Q: What does DFT-PBEsol give for Ti3PtSi4 in Pm, no. 6 (+1.5% uniaxial strain along [001], other dimensions held)?
A: The average DOS within approximately ±0.2 eV of the Fermi level is 0.640 states/eV per atom, the elastic strain energy is 1.545 meV per atom and the uniaxial tensile stress (negative in compression) is 2.529 GPa.

Task: estimate the PET-OMAD-S (machine-learned potential) result for TlCuTiTe3 in P21/m.
Answer: V/N 26.1 Å3/atom

Q: What does TASK give for La2S2HF in P-6m2, no. 187 (on the lattice of La2Se2HF)?
A: The calculated band gap E_g is 3.31 eV.

Task: estimate the HLE17 result for Zr2Cu3AgGe4 in C222, no. 21.
Answer: average DOS within approximately ±0.2 eV of the Fermi level 0.401 states/eV per atom

Task: estimate the DFT-PBEsol result for HfZr3Ti3Sn in P3m1, no. 156.
Answer: V/N 19.8 Å3/atom

Task: estimate the SG4 result for Cd3Be2Se5 in Imm2, no. 44.
Answer: bulk modulus B_0 57 GPa

Task: estimate the bond-order (force field) result for ordered Cd0.6Zn0.4Te in Cm, no. 8.
Answer: V/N 31.2 Å3/atom

Q: What does DFT-r2SCAN give for Ni9GeSb2 in P4/mmm, no. 123 (-1% uniaxial strain along [001])?
A: The strain averaged over the two transverse directions is 0.356 %.

Task: estimate the DFT-HSE06 result for W2CrSe4Te2 in P3m1, no. 156 (at 4 GPa).
Answer: calculated E_g (direct) 1.299 eV

Task: estimate the DFT-PBEsol result for ordered Cd0.6Zn0.4Se0.6Te0.4 in Cm, no. 8.
Answer: formation energy from the elements -0.50 eV atom⁻¹

Task: estimate the DFT-PBEsol result for MnSeO4 in Cmcm (-1.5% biaxial strain in the (001) plane).
Answer: V/N 12.9 Å3/atom
Experimentally, unstrained MnSeO4 (Pnma) has a volume of 13.39 Å³/atom (diffraction).

Q: What does DFT-PBEsol give for LuAuO2 in R-3m, no. 166?
A: The formation energy from the elements is -2.25 eV atom⁻¹.

Task: estimate the evGW0@r²SCAN result for ordered Si0.5Ge2.5N4 in Pm, no. 6 (+5.4% shear strain between [001] and [010]).
Answer: calculated band gap E_g 4.79 eV

Task: estimate the HSE12s result for V5Se2S2 in C2/m, no. 12 (+2.4% biaxial strain in the (001) plane).
Answer: V/N 14.8 Å3/atom

Task: estimate the DFT-HSE06 result for Ac2CrAlO6 in P4/mmm, no. 123 (remark: not the ground state).
Answer: lattice parameter a 5.489 Å, c-axis length 3.901 Å, mass density 8.885 g/cm³ and mean nearest-neighbour distance 2.086 Å

Q: What does DFT-PBEsol give for Hf3S5Se in Cm, no. 8 (+2.25% shear strain between [010] and [100])?
A: The calculated band gap E_g is 0.75 eV.
In the lab, unstrained Hf3S5Se (alloy, P-3m1) shows a band gap of 1.73 eV (300 K, optical absorption edge).